MnFeAs in P6̄2m (under biaxial strain of -3% in the (101̄0) plane) was studied in PET-OMat-S (machine-learned potential), where its volume equals 12.7 Å³/atom. As measured, unstrained MnFeAs (P-62m) has a volume of 13.38 Å³/atom (diffraction).